Crystal, Symmetry, Functional, Remark, Formation energy [eV per atom], experimental value
La2S2Se, R-3m, PET-OMat-S+D3(BJ) (machine-learned potential), -, -2.10, -
AuSnBi, C2, PBEsol, -, -0.02, -
TiVCSi, P-3m1, HSE06, -, -0.79, -
HgZnO2, I41/amd, LDA, doubtful: it includes the strain energy of another functional's geometry, -1.05, -
Ba2Mg4InSn3, P-4m2, PET-OMat-S (machine-learned potential), -, -0.46, -
CdHgZn2S4, I-42m, r2SCAN, -, -0.72, -
TaRu4NiAl2, R-3m, SevenNet-l3i5 (machine-learned potential), -, -0.46, -
CaGaF5, C2/m, r2SCAN, -, -3.47, -
Nb4CuTe8, F-43m, PBEsol, -, -0.37, -
bismuth monotelluride, Fm-3m, optB86b-vdW, doubtful: it includes the strain energy of another functional's geometry, -0.08, "BiTe (P-3m1): formation enthalpy -34 kJ/mol (298 K, EMF of concentration cells)"
Ti5Ir6Cu, Immm, r2SCAN, -, -0.85, -
Ga4B2As5Sb, P3m1, r2SCAN, -, -0.07, -
NaLaHf2O6, R3, r2SCAN-L, -, -3.49, -
FeNi2Te4, C2/m, r2SCAN, doubtful: it includes the strain energy of another functional's geometry, -0.09, -
Ta2Pt2SiGe, Pm, MS1, doubtful: it includes the strain energy of another functional's geometry, -0.46, -
Be2HgZn2Te5, I-4m2, PBEsol, -, -0.29, -